compound  symmetry  system  functional  remark  result  measured
Ag₄Au₂Cu  Immm  -  HSE06  -  cell volume per atom 16.9 A^3/atom  -
Fe₇Ir  I4/mmm  (100) surface plane, 8.0 Å thick  PBEsol  -  net magnetization 2.31 Bohr magnetons per atom  -
RbKH₂I₄  I422  -  HSE06  -  bulk elastic modulus 9 GPa  -
Ni₈Sn₂Sb  Immm  (001) surface plane, 5.5 Å thick  PBEsol  -  surface energy σ 2.04 J/m^2  -
PbSnSTe  P2₁/m  (110) surface plane, 11.0 Å thick  r2SCAN+rVV10  -  ionization potential 4.58 eV  -
TiNbMo₆  P4/mmm  -  r²SCAN  -  unit cell dimension a 4.478 Å; lattice parameter c 6.339 Å; D_calc 9.361 g/cm3; average nearest-neighbor distance ⟨d_NN⟩ 2.742 Å; average nearest-neighbor distance around Nb (CN = 8) 2.746 Å  -
MgLuAlO₄  R3m  (112̄0) surface plane, 5.0 Å thick  BEEF-vdW  -  EA 2.64 eV  -
Sc2CF2  R-3m  sheet, 1 layer  r2SCAN+D3(BJ)  -  EA 3.75 eV  -
Cr₃Si  Pm3̄n  -  r2SCAN+rVV10  -  cell volume per atom 11.2 A^3/atom  volume = 11.81 Å³/atom (diffraction)
PtAu₂Zn  P4/mmm  -  HISS  -  N(E) within ~0.4 eV of E_F 0.141 states/eV per atom  -
Mg₃Ge₂  P4₃2₁2  (100) surface plane, 8.0 Å thick  HSE06  doubtful: it includes the strain energy of another functional's geometry  surface energy σ 0.62 J/m^2  -
Ba4Sr8Mg3In  I4mm  -  HSE06  doubtful: it includes the strain energy of another functional's geometry  E_form -0.09 eV atom⁻¹  -
ZrNi₂Si₂  I4/mmm  (100) surface plane, 5.6 Å thick  r2SCAN+rVV10  -  theoretical energy gap 0.00 eV  -
Ti₄InSiC₂  P6̄m2  -  SevenNet-0 (machine-learned potential)  -  single-crystal elastic constant C44 67.03 GPa; isotropic Poisson ratio (VRH) 0.312; speed of sound (longitudinal, polycrystalline) 6.614 km s⁻¹; polycrystalline transverse sound velocity 3.457 km s⁻¹; θ_D^el 477.1 K  -
HfPdNiAl  P6̄m2  (112̄0) surface plane, 4.1 Å thick  HSE06  -  theoretical energy gap 0.00 eV  -
Ga₇AlP₇As  Cm  Ge dopant on a P site (site 1 of 7), substitution level 1/14  r²SCAN  doubtful  total spin moment per cell 0.333 μ_B; highest spin moment of any atom 0.070 μ_B  -
SnGe  P6₃/mmc  (101̄1) surface plane, H-terminated 10.9 Å slab  r2SCAN+SOC  doubtful: it includes the strain energy of another functional's geometry  excess energy per unit surface area vs. the bulk and free H₂ molecules 0.418 J/m^2  -
Pt₃Sn₄  R3̄m  Pb dopant on a Sn site (7-fold site), doped with 6.25% lead  AM05  -  N(E) within ~0.4 eV of E_F 0.339 states/eV per atom  -
MnPdNiGa  I4̄m2  (100) surface plane, 7.6 Å thick  r²SCAN  -  net magnetization 1.20 Bohr magnetons per atom  -
ZrV4W  F-43m  neutral V-on-Zr antisite, 24-atom cell  WC  -  N(E) within ~0.4 eV of E_F 1.242 states/eV per atom  -
damiaoite (PtIn₂)  -  Na dopant on a Pt site, substitution level 1/8  r²SCAN  -  substitution energy E_sub 2.85 eV  -
Hf₂PtSe₄Te₂  -  neutral Te on the Se site (site 2 of 4) in a sheet, periodic cell with 27 atoms  WC  -  ionization potential 4.82 eV  -
LaRuIrAsP  C222₁  -  PBEsol  -  E_form -0.91 eV atom⁻¹  -
CuRhAl3  P3m1  -  HSE12s  -  theoretical energy gap 0.00 eV  -
Cd₈SSe₇  P3m1  -  r²SCAN  -  unit cell dimension a 4.317 Å; lattice parameter c 28.16 Å  -
Cd₅Zn₂Se₇  Cm  As dopant on a Se site (site 1 of 7), substitution level 1/21  N12  doubtful: it includes the strain energy of another functional's geometry  substitution energy E_sub 1.97 eV  -
Y₂ZrSb₃  I4/mmm  (110) surface plane, 12.0 Å thick  SOGGA  doubtful: it includes the strain energy of another functional's geometry  surface energy σ 0.64 J/m^2  -
Ti₂Co₃NiAl₁₀  Amm2  -  r²SCAN  -  average nearest-neighbor distance around Co (CN = 12) 2.553 Å  -
Ba₂AuO₄  I4/mmm  (001) surface plane, 12.9 Å thick  PBEsol  -  E_vac − E_F 3.23 eV  -
BiGaTeO₆  P312  (112̄0) surface plane, 7.8 Å thick  r²SCAN  -  EA 4.86 eV  -
RhPdGa  I4mm  Au dopant on a Pd site, substitution level 1/9  r2SCAN+rVV10  -  substitution energy E_sub 0.52 eV  -
Sc₃Cu₄Si₂  P6̄2m  (101̄0) surface plane, 11.0 Å thick  HSE06  -  N(E) within ~0.2 eV of E_F 0.415 states/eV per atom  -